Within DFT (r2SCAN), Ga2 Ru1 in Fddd (+2% biaxial strain parallel to (100), zero out-of-plane strain) (remark: doubtful: the gap is so narrow that the bands may be crossed or inverted) is found to have a calculated bandgap of 0.12 eV. As measured, unstrained Ga2 Ru1 (Fddd) has a band gap of 0.42 eV (thermal gap).

CaGeO$_3$ perovskite in Pnma (biaxial ε$_∥$ = -1.5%, (100) plane) was studied in GW (G₀W₀@HSE06), where its calculated bandgap equals 5.26 eV.

Ba1 Mg1 Zn1 in P4/nmm was studied in hybrid DFT (HSE06), where its calculated bandgap equals 0.00 eV.

Al1 N7 Sc5 Y1 in R3m ([1$\bar{1}$00] axis strained by -3%, remaining dimensions unchanged) was studied in hybrid DFT (HSE06), where its calculated bandgap equals 0.89 eV.

Al2 Ga2 N3 P1 in P3m1 (ε_[1$\bar{1}$00] = +1.6%, uniaxial) was studied in hybrid DFT (HSE06), where its calculated bandgap equals 0.00 eV.

Within vdW-DF3-opt2, Nb1 Se1 Ti1 in P4/nmm is found to have a calculated bandgap of 0.00 eV.

Within DFT (r2SCAN), TiSi3C4 in Amm2 (+1% biaxial strain in the (001) plane) is found to have a calculated bandgap of 1.73 eV.

As1 Ba4 Bi1 Cd2 Sb2 in Pm was studied in DFT-PBEsol, where its calculated bandgap equals 0.29 eV.

Within hybrid DFT (HSE06), chalcopyrite CuGaSe$_2$ in I$\bar{4}$2d (under 0.5 GPa) is found to have a calculated bandgap of 1.40 eV. Experiment gives CuGaSe2 (chalcopyrite, I-42d) at ambient pressure a band gap of 1.67 eV (direct).

Within DD-RSH-CAM, LaSe2 in C2/m is found to have a calculated bandgap of 2.04 eV. Measurements on LaSe2 (P21/c) find a band gap of 1.06 eV (film, optical transmission).

tetradymite-type Sb$_2$SeTe$_2$ in R$\bar{3}$m was studied in hybrid DFT (HSE06), where its calculated bandgap equals 0.20 eV. Measurements on it find a band gap of 0.34 eV (296 K, optical transmission).

Br2 H1 K1 in R$\bar{3}$m (at the lattice parameters of KHCl$_2$) was studied in DD-r²SCANH, where its calculated bandgap equals 7.76 eV.